## rhenium boride Re3B (space group #63), with r2SCAN cell and atomic positions
RPA results
bulk modulus: 388 GPa
measured: bulk modulus = 393 GPa (synchrotron X-ray diffraction under pressure)

## Ba (space group Im-3m)
r²SCAN results
cohesive energy: 2.03 eV per atom
measured: cohesive energy = 177.8 kJ/mol (standard enthalpy of atomisation)

## Sr-åkermanite (Sr2MgSi2O7) (space group P-421m), on the r2SCAN structure
G₀W₀@r2SCAN results
theoretical least direct gap: 8.06 eV

## cesium sodium bismuth chloride Cs2NaBiCl6 (space group #225)
vdW-DF2 results
lattice constant a: 11.052 Å
measured: a = 10.839 Å (cubic double perovskite, single crystal, 300 K, X-ray diffraction)

## NaNO2 (space group #44)
r2SCAN+rVV10 results
lattice constant a: 3.426 Å
lattice constant b: 5.375 Å
lattice constant c: 5.473 Å
measured: a = 3.502, b = 5.379, c = 5.521 Å (30 K, diffraction, on the paper's own axes)

## CrOCl (space group #59)
r2SCAN+rVV10 results
spin moment of Cr: 2.44 μB

## calcium ferrite-type SrIn2O4
HSEsol results
lattice constant a: 9.741 Å
lattice constant b: 3.242 Å
lattice constant c: 11.413 Å
measured: a = 9.809, b = 3.265, c = 11.449 Å (diffraction, on the paper's own axes)

## rhodium silicide RhSi (space group #14)
r2SCAN+rVV10 results
lattice constant a: 4.557 Å
lattice constant b: 4.566 Å
lattice constant c: 5.557 Å
cell angle β: 115.28 degrees
measured: a = 4.588, b = 4.568, c = 5.535 Å (on the paper's own axes)

## calcium iridium oxide CaIrO3 (space group #63)
r2SCAN+rVV10 results
remark: in its own antiferromagnetic order
magnetic moment: 0.00 μB per atom
measured: saturation moment per atom = 0.008 μB (polycrystal, 5 K, SQUID magnetometry)

## higher manganese silicide Mn15Si26
HSE06+D3 results
spin moment of Mn: 2.10 μB

## beta-MgMoO4 (space group #12)
PBE+D3 results
remark: D3 may have made this false
volume: 13.5 Å³ per atom
measured: volume = 13.23 Å³/atom (293 K, diffraction)

## smithsonite (ZnCO3)
revPBE, Reuss's bound, as under hydrostatic pressure results
bulk modulus: 98 GPa
measured: bulk modulus = 124 GPa